| Crystal | Space group | System | observed | Functional | Remark | Result |
|---|---|---|---|---|---|---|
| Ga3AlBa4O10 | Fmm2, No. 42 | - | - | TASK | doubtful | directionally averaged hole effective mass (harmonic mean) 1.986 mₑ |
| MoNbSeTe3 | P3m1, No. 156 | under biaxial strain of -1.5% in the (0001) plane | - | HSE06 | - | calculated bandgap energy 0.00 eV |
| ZnPt3V2 | P4/mmm, No. 123 | uniaxially strained by +1.5% along [001] | - | HSE06 | - | cell volume per atom 14.1 Å³/atom |
| RhPdCaP2 | I-4m2, No. 119 | at the lattice parameters of CaPdNiP2 | - | HSE06 | - | density of states N(E) averaged over approximately EF ± 0.2 eV 0.319 states/eV per atom |
| In3Pd3Pt3Sc2Zr | Imm2, No. 44 | - | - | HSE06 | - | calculated bandgap energy 0.00 eV |
| GaIn2P3 | I-4m2, No. 119 | under 8 GPa | - | LDA | - | cell volume per atom 21.2 Å³/atom |
| LiAsF6 | R-3 | - | a = 5.016, c = 13.028 Å (powder XRD) | PBEsol | doubtful | a-axis length 5.073 Å |
| TlCdRhBr6 | P312 | - | - | r²SCAN | - | average electron effective mass 0.95 mₑ |
| In3AlPSb3 | P3m1 | - | - | r²SCAN | - | formation enthalpy -0.21 eV atom⁻¹ |
| Mg2CaSb2O8 | P-3, No. 147 | - | - | optPBE-vdW | doubtful | directionally averaged hole effective mass (harmonic mean) 5.753 mₑ |
| GaIn2Se3 | C2/m, No. 12 | - | - | HSE06+D3(BJ) | - | directionally averaged hole effective mass (harmonic mean) 0.385 mₑ; formation energy referenced to the C2/m phases of GaSe and InSe 4.541 meV atom⁻¹ |
| Zr2Si3C5 | Imm2, No. 44 | - | - | rVV10+SOC | doubtful: it includes the strain energy of another functional's geometry | formation enthalpy -0.11 eV atom⁻¹ |